First-principles data

YRhPdZn in F4̄3m, no. 216 by r2SCAN meta-GGA -> average volume per atom 17.0 Å³/atom
SnSSe in P6₃mc, no. 186 by r2SCAN+D3(BJ) -> average volume per atom 24.7 Å³/atom
Cs₃Rb₂CuSb₂ in R3̄m, no. 166 by HSE06 hybrid DFT -> average volume per atom 43.0 Å³/atom
K6ZnCdH10 in I-42m by PBEsol+D3 -> average volume per atom 16.9 Å³/atom
Ta3NbW4 in I4mm by MS0 -> average volume per atom 16.5 Å³/atom
MgCdSe₂ in P4̄m2, no. 115 by DFT (PBEsol) -> average volume per atom 27.1 Å³/atom
wurtzite LiBr by PET-OMAD-S (machine-learned potential) -> average volume per atom 24.5 Å³/atom [experiment: LiBr (Fm-3m): volume = 20.81 Å³/atom (diffraction)]
Sn₅S₆ in C2/m, no. 12 by r2SCAN meta-GGA -> average volume per atom 26.8 Å³/atom
FeCo₅B₂ in P2₁, no. 4 by DFT (PBEsol) -> average volume per atom 9.1 Å³/atom
ScGa₂AlN₄ in Ama2, no. 40 by MACE-MPA-0 (machine-learned potential) -> average volume per atom 12.0 Å³/atom
wolframite InTaO4 in P2/c by SevenNet-0 (machine-learned potential) -> average volume per atom 12.5 Å³/atom [experiment: volume = 11.98 Å³/atom (diffraction)]
TaNbW₄ in P3̄m1, no. 164 by MACE-MPA-0 (machine-learned potential) -> average volume per atom 16.7 Å³/atom
Ba2GeO4 in I4/mmm by HSE06 hybrid DFT -> average volume per atom 14.8 Å³/atom
Ca₂RhAgN in P4/mmm, no. 123 by DFT-LDA -> average volume per atom 17.9 Å³/atom
KHg₄BiAs₂ in P4mm, no. 99 by DFT (PBEsol) -> average volume per atom 27.1 Å³/atom
PuRh₃ in Pm3̄m, no. 221 by PET-OMat-S (machine-learned potential) -> average volume per atom 16.4 Å³/atom [experiment: volume = 16.11 Å³/atom (diffraction)]
BaAu₂GeS₂Se₂ in P2₁2₁2, no. 18 by MACE-MPA-0 (machine-learned potential) -> average volume per atom 28.0 Å³/atom
Mo₂RhCo in Pmmm, no. 47 by PET-OMat-S (machine-learned potential) -> average volume per atom 13.9 Å³/atom
Mg3Au2In in P4/mmm by PET-MAD-S 1.6 (machine-learned potential) -> average volume per atom 19.2 Å³/atom
RuO₂ in C2/m, no. 12 by r2SCAN meta-GGA -> average volume per atom 11.1 Å³/atom [experiment: RuO2 (P42/mnm): volume = 10.45 Å³/atom (diffraction)]
CaY₂O₄ in Fd3̄m, no. 227 by DFT (PBEsol) -> average volume per atom 15.5 Å³/atom
FeCoNi₄ in Pm, no. 6 by r2SCAN meta-GGA -> average volume per atom 10.8 Å³/atom
VO₂(R) by r2SCAN meta-GGA -> average volume per atom 9.8 Å³/atom [experiment: volume = 9.77 Å³/atom (diffraction)]
Hf3ZrPt4Ga2Bi2 in C2 by PET-OMAD-S (machine-learned potential) -> average volume per atom 20.7 Å³/atom